DFT results

According to PBEsol, a (010) slab of orthorhombic CoNiGeSi (Pmc2₁) (t_film = 5.8 Å) has a density of states within about 0.2 eV of the Fermi level of 0.488 states/eV per atom. According to PET-OMAD-S+D3(BJ) (machine-learned potential), Bi2BrI5 (Cm) has a shear modulus (Hill average) of 7.86 GPa, a Young's modulus (Hill average) of 20.27 GPa and a Poisson's ratio (Hill average) of 0.290. According to PBE, a 2D sheet of V₂ClF₂Br₃ has a largest spin moment on one atom of 1.573 μB. In the lab, InP (F-43m) shows a volume of 25.41 Å³/atom (diffraction). According to PET-MAD-S 1.6 (machine-learned potential), tetragonal InP (P4/nmm) has a volume of 23 Å³/atom. At the PBEsol level, B_Si (site 3 of 6) in monoclinic ordered Ge₀.₄Si₀.₆ (Cm) (1-in-18 replacement) shows a lattice constant a of 6.701 Å, a lattice constant b of 3.868 Å, a lattice constant c of 16.00 Å, a mean distance from the doped site to its 4 nearest neighbours of 2.084 Å and a change in volume per atom of -3.037 %. At the PBEsol level, orthorhombic Li₂CdSnS₄ (Pmn2₁) shows a formation energy of -0.9 eV/atom. According to PBE, Sn substituting for In in zinc-blende InSb (F-43m) (1 in 16) (remark: doubtful) has a substitution energy of 0.4 eV. According to PBE, a (100) slab of orthorhombic CsO₃Cl (Pmn2₁) (t_film = 13.1 Å) has an ionization energy of 6.3 eV.